Crystal & Symmetry & System & Method & Remark & Volume [Å³/atom] & expt. \\
\hline
AlGaInN$_3$ & Imm2, No. 44 & +3.6% biaxial strain in the (001) plane & DFT (PBE) & - & 13.1 & - \\
CuInTe2 & R3m & - & PET-MAD-S 1.6 (machine-learned potential) & - & 30.1 & CuInTe2 (I-42d): volume 29.33 Å³/atom (diffraction) \\
HfSi & Cmmm & - & DFT (PBEsol) & - & 17.1 & HfSi (Pnma): volume 16.97 Å³/atom (diffraction) \\
VWTiC$_2$ & R3m, No. 160 & +3.6% biaxial strain in the (0001) plane & r2SCAN meta-GGA & - & 11.7 & - \\
SnGe$_2$SiO$_8$ & Immm, No. 71 & - & DFT (PBE) & - & 10.1 & - \\
θ-Al$_2$O$_3$ & C2/m, No. 12 & +2% uniaxial strain along [001] & DFT (PBE) & - & 9.7 & unstrained Al2O3 (C2/m): volume 9.37 Å³/atom (diffraction) \\
BiCuS$_2$ & Amm2, No. 38 & - & PET-OMat-S (machine-learned potential) & - & 20.5 & BiCuS2 (Pnma): volume 21.81 Å³/atom (diffraction) \\
Ga$_2$In$_4$P$_3$As$_3$ & Cm, No. 8 & -3% biaxial strain in the (001) plane & DFT-LDA & - & 23.3 & - \\
Co$_2$Si & P6$_3$/mmc, No. 194 & - & DFT (PBE) & - & 10.7 & Co2Si (Pnma): volume 10.89 Å³/atom (diffraction) \\
rhombohedral Ni$_3$S$_2$ & - & -1.6% uniaxial strain along [11-20] & WC & - & 12.8 & unstrained Ni3S2 (R32): volume 13.50 Å³/atom (diffraction) \\
Pt$_2$ZrSe$_6$ & P$\bar{3}$m1, No. 164 & - & GFN1-xTB (tight binding) & doubtful: it relaxed to a cell whose proportions differ from the given one's by over 8% & 20.2 & - \\
ordered InP$_{0.5}$As$_{0.5}$ & Pmn2$_1$, No. 31 & - & SCAN & - & 26.8 & - \\
Co3Al5 & Pm & +2% biaxial strain in the (001) plane & PET-OMat-S (machine-learned potential) & - & 13.3 & - \\
gamma-Co$_2$SiO$_4$ & - & -2% uniaxial strain along [001] & rigid-ion Morse (force field) & - & 9.6 & unstrained Co2SiO4 (Pnma): volume 10.57 Å³/atom (diffraction) \\
In$_3$PAs$_2$ & Imm2, No. 44 & - & DFT (PBEsol) & - & 27.2 & - \\
AuYS$_2$O$_8$ & Amm2, No. 38 & - & MACE-MPA-0 (machine-learned potential) & - & 15.2 & - \\
Ga4PAs3 & R3m & - & DFT (PBE) & - & 23.0 & - \\
Pt & Fm-3m & - & PET-MAD-S 1.6 (machine-learned potential) & - & 15.4 & volume 15.08 Å³/atom (diffraction) \\
beta-quartz SiO$_2$ & - & -1% biaxial strain in the (11-20) plane & PET-MAD-S 1.6 (machine-learned potential) & - & 13.5 & unstrained SiO2 (P6222): volume 13.23 Å³/atom (diffraction) \\
ZrHfSr$_2$O$_6$ & Pmm2, No. 25 & at 3 GPa & r2SCAN meta-GGA & doubtful: this method may have relaxed the cell to another structure than the given one & 13.8 & - \\
NbKNCl & P$\bar{6}$m2, No. 187 & - & DFT (PBEsol) & - & 16.3 & - \\
IrSi2 & Fm-3m & -2.4% uniaxial strain along [001] & DFT (PBEsol) & - & 15.2 & - \\
Al$_2$B$_4$N$_5$As & P3m1, No. 156 & at 3 GPa & PBE+D3(BJ) & - & 10.0 & - \\
Zn$_2$As$_2$O$_7$ & C2/m, No. 12 & - & DFT (PBE) & - & 12.5 & Zn2As2O7 (C2/c): volume 12.13 Å³/atom (240 K, diffraction) \\
C2GeSi5 & Cm & - & GFN1-xTB (tight binding) & - & 16.1 & - \\
VTaSe$_5$ & Pm, No. 6 & - & DFT (PBE) & - & 34.6 & - \\
spinel MgGa2O4 & Fd-3m & -1% biaxial strain in the (001) plane & GFN1-xTB (tight binding) & - & 11.0 & - \\
hexagonal C1 Co4 Nd1 & #191 & - & DFT (PBE) & - & 12.5 & - \\
CdCo & P$\bar{6}$m2, No. 187 & - & MACE-MPA-0 (machine-learned potential) & - & 15.8 & - \\
AlLaO$_3$ & R3m, No. 160 & - & PBE+D3(BJ) & - & 13.5 & AlLaO3 (Pm-3m): volume 11.08 Å³/atom (diffraction) \\
Au$_6$STeCl$_2$ & C2, No. 5 & - & PET-OMat-S (machine-learned potential) & - & 24.0 & - \\
PdPtSc$_2$ & Fm$\bar{3}$m, No. 225 & - & DFT-LDA & - & 16.8 & - \\